Simulation summary

Within DFT-PBE, zincblende gallium monophosphide (F-43m, no. 216) is found to have a calculated smallest direct gap of 1.893 eV. When it is measured, the smallest direct gap is 2.77 eV (298 K, spectroscopic ellipsometry).
Within HSEsol, LiAsP3O10H (C2, no. 5) is found to have a calculated smallest direct gap of 5.899 eV.
high quartz (silicon(IV) oxide) (-2% [11-20] uniaxial strain) was studied in PBE0@PBE, where its calculated smallest direct gap equals 8.293 eV. Experiment gives unstrained SiO2 (P42/mnm) an optical gap of 8.75 eV (single crystal, 290 K, optical absorption threshold).
strontium metaplumbate (Cmcm, no. 63) was studied in vdW-DF-cx, where its calculated smallest direct gap equals 0.619 eV. Measurements on SrPbO3 (Pnma) find a band gap of 1.76 eV (optical).
SbF5 (P63/mmc) was studied in rev-vdW-DF2, where its calculated smallest direct gap equals 3.862 eV.
Within PBE0@PBE, ordered Mg0.5Cd0.5Sn0.5Ge0.5O3 (R3, no. 146) (-1.5% (0001) biaxial strain) is found to have a calculated smallest direct gap of 4.126 eV.
Within WC, SnSiO4 (I41/amd) is found to have a calculated smallest direct gap of 2.229 eV.
indium monophosphide (R-3m, no. 166) was studied in DFT-PBE, where its calculated smallest direct gap equals 0.436 eV. As measured, InP (sphalerite, F-43m) has a band gap of 1.35 eV (at Γ).
Within HSEsol, Al3PAs2 (P3m1) (on the lattice of Ga3PAs2) is found to have a calculated smallest direct gap of 3.017 eV.
pyrochlore lanthanum dititanate was studied in DFT (LDA), where its calculated smallest direct gap equals 2.822 eV. In experiments on La2Ti2O7 (monoclinic perovskite, P21), the band gap is 3.8 eV.
Within DFT-r2SCAN, MgSn3O4 (Pmm2, no. 25) is found to have a calculated smallest direct gap of 2.152 eV.
Within DFT (LDA), TiSnS4 (P3m1, no. 156) (-1% (0001) biaxial strain) is found to have a calculated smallest direct gap of 0.419 eV.
Within DFT-HSE06, AgCuO (Cmme, no. 67) (remark: doubtful: the step to a band edge, which was taken from another method's bands, may not hold here) is found to have a calculated smallest direct gap of 1.606 eV.
Within HSE06@PBE, AlBN2 (P-4m2) (-3.6% biaxial strain in the (001) plane, other dimensions held) is found to have a calculated smallest direct gap of 4.685 eV.
ordered Hf0.5Zr0.5SiO4 (I-4m2, no. 119) (under 5 GPa) was studied in WC, where its calculated smallest direct gap equals 5.177 eV.
Within GW (G0W0@PBE), SnPtS4 (P2/m, no. 10) (+1% (100) biaxial strain) is found to have a calculated smallest direct gap of 1.693 eV.
Within DFT-HSE06, Cs2CuAsBr6 (Fm-3m, no. 225) is found to have a calculated smallest direct gap of 2.282 eV.
Within DFT-PBEsol, Ga5AlP6 (Pm, no. 6) (under biaxial strain of +3% in the (001) plane, other dimensions fixed) is found to have a calculated smallest direct gap of 1.251 eV.
zinc-blende BP (F-43m) (-1.5% biaxial strain in the (111) plane) was studied in PBE0, where its calculated smallest direct gap equals 4.797 eV. When BP (F-43m) is measured, the smallest direct gap is 4.25 eV (film, photo- and electroreflectance).
Within HSE06@PBE, InBAsP (Pmn21) (-1.6% biaxial strain in the (001) plane) is found to have a calculated smallest direct gap of 0.893 eV.
Within HSEsol, fluorite titanium(IV) oxide is found to have a calculated smallest direct gap of 3.220 eV. Experiment gives TiO2 (anatase, I41/amd) a smallest direct gap of 3.5 eV.
ordered InAs0.75P0.25 (P-43m, no. 215) was studied in B3PW91, where its calculated smallest direct gap equals 0.823 eV.
Within DFT-HSE06, TaNb2PO10 (Pm, no. 6) (keeping the TaNb2VO10 lattice) is found to have a calculated smallest direct gap of 2.636 eV.
KH2PO3S (Cm) (-0.5% biaxial strain in the (010) plane) was studied in PBE0@PBE, where its calculated smallest direct gap equals 6.864 eV.
GaAlO3 (R3c, no. 161) (+1.6% (0001) biaxial strain) was studied in HSE06@PBE, where its calculated smallest direct gap equals 5.014 eV. In the lab, GaAlO3 (alloy, R-3c) shows a band gap of 6.45 eV (film, XPS energy-loss onset).
ordered W0.5Mo0.5O3 (Pmm2, no. 25) (-4.5% (001) biaxial strain) was studied in HSE06@PBE, where its calculated smallest direct gap equals 2.632 eV.
wurtzite zinc(II) sulfide (P63mc, no. 186) (from an initial WZ structure) was studied in WC, where its calculated smallest direct gap equals 2.322 eV. In experiments on it, the band gap is 3.91 eV (2H, 2 K, gap at Gamma).
β-gallium monoselenide (-1% (0001) biaxial strain) was studied in PBE+D3(BJ), where its calculated smallest direct gap equals 1.073 eV. When unstrained GaSe (P63/mmc) is measured, the smallest direct gap is 1.97 eV (powder, diffuse reflectance).
barium aluminum tantalate (Fm-3m, no. 225) was studied in GW (G0W0@PBE), where its calculated smallest direct gap equals 5.232 eV.
Within DFT-PBE, ScInAlN3 (P3m1, no. 156) (-2.25% (10-10) biaxial strain) is found to have a calculated smallest direct gap of 2.231 eV.
InGaN2 (Cm) (+2.4% biaxial strain in the (010) plane) was studied in HSE06@PBE, where its calculated smallest direct gap equals 1.185 eV. When In0.5Ga0.5N (alloy, wurtzite, P63mc) is measured, the band gap is 1.75 eV (film, 295 K, optical absorption).
MgSc2ZrO6 (P4/mmm) was studied in PBE0, where its calculated smallest direct gap equals 1.220 eV.